Simulation summary

FeO₄Sb (#65) / r2SCAN+U / net magnetic moment μ: 0.0 Bohr magnetons per atom
F₅GeV (#15) / r2SCAN+U / net magnetic moment μ: 0.3 Bohr magnetons per atom
Tl₂Ni(H₂P₂O₇)₂·2H₂O (#2) / r2SCAN+U+rVV10 / net magnetic moment μ: 0.1 Bohr magnetons per atom
alpha-Fe₂O₃ (#167) / r2SCAN+U / net magnetic moment μ: 0.0 Bohr magnetons per atom [measured: saturation moment per atom 0.002 μB (α (hematite), in a saturating field, along perpendicular to [111], weak ferromagnetic moment of canted antiferromagnet)]
CoF₆Hf (#148) / r2SCAN+U / net magnetic moment μ: 0.0 Bohr magnetons per atom
NiRhTaO6 (P42nm) / r2SCAN+U / net magnetic moment μ: 0.0 Bohr magnetons per atom
pyrochlore Ir₂O₇Y₂ / r2SCAN meta-GGA / net magnetic moment μ: 0.2 Bohr magnetons per atom
CrNaSe₂ (#166) / r2SCAN meta-GGA / net magnetic moment μ: 0.8 Bohr magnetons per atom [measured: saturation moment per atom 0.75 μB (single crystal, in a saturating field, 2 K, SQUID magnetometry)]
C14 Cr₂Nb / r2SCAN meta-GGA / net magnetic moment μ: 0.0 Bohr magnetons per atom
CrF₆Sn₂ (#2) / r2SCAN+U+rVV10 / net magnetic moment μ: 0.0 Bohr magnetons per atom
CuK₂O₁₂P₄ (#9) / r2SCAN meta-GGA / net magnetic moment μ: 0.1 Bohr magnetons per atom
Cu₆O₈Sn (#225) / r2SCAN meta-GGA / net magnetic moment μ: 0.0 Bohr magnetons per atom